Within r²SCAN, Sc2B3H [R-3m] is found to have a ρ_calc of 3.52 g/cm³, a ΔE vs. competing phases of 30 meV atom⁻¹, a cohesive energy of 5.66 eV per atom and a D(EF) of 0.28 per eV per atom.

MgRhCuSn [F-43m, cubic] was studied in r²SCAN+rVV10, where its total solar absorptance of a smooth, flat surface equals 37 % and its plasmonic FOM (−Re ε/Im ε) at 800 nm equals 2.72.

Zn2TaN3 [Cmc21] was studied in HSE06, where its calculated bandgap equals 3.51 eV. As measured, Zn2TaN3 (alloy, P63mc) has a band gap of 2.4 eV (film, UV-Vis absorption).

Sc2PCl2 [P-3m1, trigonal] was studied in GGA-PBEsol, where its e-ph-limited resistivity at 300 K, minimised over current direction equals 16.96 micro-ohm cm, its electrical resistivity anisotropy ratio (max/min) equals 137.56, its ρph(77 K) from Ziman's resistivity formula equals 2.74 micro-ohm cm, its temperature coefficient of resistivity (TCR) due to electron-phonon scattering at 300 K equals 0.391 % per K, its electron mean free time in the Drude model at 300 K equals 16.9 fs and its PBEsol plasma energy equals 3.37 eV.

Within r²SCAN, LiBa2NF2 [Immm, orthorhombic] is found to have a ⁷Li NQR frequency of 0.334 MHz and a quadrupole coupling constant CQ of ⁷Li of 0.668 MHz.

AgBiS2 (silver bismuth disulfide) [R-3m, rhombohedral] was studied in r²SCAN, of the electrons alone, at long wavelengths, where its RI equals 3.826 and its birefringence Δn equals 0.472.

Ti3WRu4 [Im-3m, cubic] was studied in r²SCAN, where its ΔHf equals -0.54 eV per atom.

Cs2Pd2WS4 [C222, orthorhombic] was studied in r²SCAN+rVV10, where its net magnetic moment μ equals 0.00 μB/atom.

Within r²SCAN, InHBr2 [Immm] is found to have a mean atomic volume of 25.2 A^3/atom.

Within HSE06, CuSiAsS [Pca21, orthorhombic] is found to have a calculated minimum vertical gap between the valence and conduction bands of 2.14 eV.

KGeSb [P63mc, hexagonal] was studied in r²SCAN+rVV10, where its ΔHf equals -0.33 eV per atom.

KNi2CoO6 [Cmcm, orthorhombic] was studied in r²SCAN+U, where its ΔHf equals -1.16 eV per atom.